InGa2Se2S (P1) by r2SCAN+rVV10, averaged at 300 K => average hole effective mass 0.41 m_e
W3Se4S2 (P-6m2) by r2SCAN, averaged at 300 K => average hole effective mass 0.96 m_e
Tl3In5Se8 (P422) by r2SCAN+rVV10, averaged at 300 K => average hole effective mass 0.47 m_e
Ruddlesden–Popper Li2SrNb2O7 (I4/mmm) by r2SCAN, averaged at 300 K => average hole effective mass 2.95 m_e
2H-GaAs by r2SCAN+rVV10, averaged at 300 K => average hole effective mass 0.54 m_e [lab value: GaAs (F-43m): hole mass = 0.5 m_e (averaged)]
Ac2Th2O6Te (P4/nmm) by r2SCAN, averaged at 300 K => average hole effective mass 0.66 m_e
Mg3Ga4Se9 (P-3m1) by r2SCAN+rVV10, averaged at 300 K => average hole effective mass 2.28 m_e
CaInSeBr3 (P3m1) by r2SCAN+rVV10, averaged at 300 K => average hole effective mass 3.69 m_e
TlCrSnS4 (Pm) by r2SCAN+rVV10, averaged at 300 K => average hole effective mass 1.08 m_e
MnSe (P6_3/mmc) by r2SCAN+rVV10, averaged at 300 K => average hole effective mass 0.51 m_e
AgP8I (Pc) by r2SCAN, averaged at 300 K => average hole effective mass 0.39 m_e
Mn3(BO3)2 (Pnnm) by r2SCAN+U, averaged at 300 K => average hole effective mass 7.03 m_e
2H-WSe2 by r2SCAN+D4, averaged at 300 K => average hole effective mass 0.84 m_e [lab value: WSe2 (monolayer, P63/mmc): hole mass = 0.45 m_e (monolayer, temperature dependence of Shubnikov-de Haas oscillation amplitude)]
SrHgO2 (R-3m) by r2SCAN+rVV10, averaged at 300 K => average hole effective mass 1.63 m_e
double perovskite Cs2AgInBr6 by r2SCAN+rVV10, averaged at 300 K => average hole effective mass 0.64 m_e
Mg3Ga2As4 (C2) by r2SCAN+rVV10, averaged at 300 K => average hole effective mass 0.49 m_e